- Cr7V (Pm-3): r2SCAN volume 11.7 Å³/atom
- ordered In0.5Ga0.5Sb0.75As0.25 (P3m1): HSE06 (remark: without LO-TO splitting) highest zone-center phonon 223 cm-1
- CsLiCu2Br4 (I222), +1% uniaxial strain along [100], other dimensions held: r2SCAN calculated band gap 2.62 eV
- PdCa3As4 (Immm): LDA (remark: doubtful) density of states within about 0.2 eV of the Fermi level 0.295 states/eV per atom
- Hf3Se2 (I4/mmm): HSE06 density of states within about 0.2 eV of the Fermi level 0.249 states/eV per atom
- GaTi3N2 (P6_3/mmc): TM (remark: doubtful: it includes the strain energy of another functional's geometry) formation energy -1.48 eV/atom
- Mo3TiZr2N6 (P312): HSE06 lowest optical phonon at the zone centre (negative if imaginary) -152.8 cm⁻¹
- MoW2S5Se (Cm): HSE06+D3(BJ) (remark: doubtful) electron effective mass 0.50 m_e
- PtPd (I41/amd): PBEsol resistivity times mean free path, ρλ (in the basal plane) 4.252 10⁻¹⁶ Ω m², resistivity times mean free path, ρλ (along c) 4.975 10⁻¹⁶ Ω m²
- ThCdBr6 (C2/m): optB86b-vdW electron effective mass 0.54 m_e
- wurtzite GaP: PBEsol on HSE06 bands with spin–orbit coupling electron mobility at 300 K (mean over directions) 187.1 cm²/(V s), electron mobility at 300 K (in the basal plane) 203.9 cm²/(V s), electron mobility at 300 K (along c) 153.5 cm²/(V s), electron mobility at 300 K (along the stress) 203.9 cm²/(V s), electron mobility at 300 K (across the stress, on average) 178.7 cm²/(V s), hole mobility at 300 K (mean over directions) 238.9 cm²/(V s) [expt.: GaP (F-43m): electron mobility = 250 cm²/(V s) (300 K, handbook's upper value for pure samples), electron mobility = 160 cm²/(V s) (low-field); GaP (zincblende, F-43m): electron mobility = 200 cm²/(V s) (300 K), hole mobility = 150 cm²/(V s) (300 K)]
- BeCaSe2 (Cm): PBEsol formation energy -1.21 eV/atom
- ZnCu2Br4 (P-42m): PBEsol+D3(BJ)-ATM elastic Debye temperature 181.7 K
- Mg3Mn2HgS6 (P3m1): PBEsol+SOC (remark: not the ground state) magnetic moment 0.83 μB/atom
- WP4 (C2/m): PET-OMat-S (machine-learned potential) (remark: without LO-TO splitting) highest zone-center phonon 503 cm-1
- Zn5Mg2S7 (R3m): MACE-MPA-0 (machine-learned potential) shear modulus (Hill average) 26.12 GPa, Young's modulus (Hill average) 69.19 GPa, elastic constant C11 109.5 GPa, elastic constant C12 47.40 GPa, elastic constant C13 39.04 GPa, elastic constant C33 120.9 GPa
- Zn2PtNiSr4N2 (I4/mmm): AM05 formation energy -0.37 eV/atom
- delafossite InCuO2: r2SCAN volume 13.7 Å³/atom [expt.: volume = 13.60 Å³/atom (diffraction)]
- ZnCu2Cl4 (I-42m): r2SCAN lowest optical phonon at the zone centre (negative if imaginary) 54.84 cm⁻¹, mean electronic relative permittivity 3.644, long-wavelength refractive index (mean over directions) 1.909
- ordered Sn0.5Si2.5N4 (Pm): mTASK calculated band gap 4.49 eV
- In2CdPd9 (P-3m1): PET-MAD-S 1.6 (machine-learned potential) bulk modulus 138 GPa
- ZnCuPtSr (R3m): BEEF-vdW density of states within about 0.2 eV of the Fermi level 0.386 states/eV per atom, mean Fermi velocity 6.349 10⁵ m/s
- AlBa2O3Cl (P4/nmm): r2SCAN+D3(BJ) electron effective mass 0.56 m_e
- GeO2 (Pna2_1): r2SCAN lowest optical phonon at the zone centre (negative if imaginary) 87.64 cm⁻¹
- KAlSe2 (C2): r2SCAN highest zone-centre vibration of the computed cell 449.7 cm⁻¹
- Au3RbS2 (P-3m1): PBEsol+D3(BJ) calculated band gap 1.14 eV
- Sn2Cu (I4/mcm): PET-OMAD-S (machine-learned potential) volume 20.2 Å³/atom
- MgPd5Se (P4/mmm), on the lattice of MgPd5Te: LAK density of states within about 0.2 eV of the Fermi level 0.393 states/eV per atom
- ordered CdSe0.5Te0.5 (P4/nmm): WC volume 24.7 Å³/atom
- ordered Mg0.5Zn0.5S0.75Te0.25 (P3m1), under 6 GPa pressure: r2SCAN0 volume 21.4 Å³/atom
- PbTiZrO2 (Cmcm): PBEsol+SOC density of states within about 0.4 eV of the Fermi level 0.626 states/eV per atom, largest spin moment on one atom 0.767 μB, largest orbital moment on one atom, in size 0.021 μB
- SnHfO4 (C2/c): r2SCAN calculated band gap 3.87 eV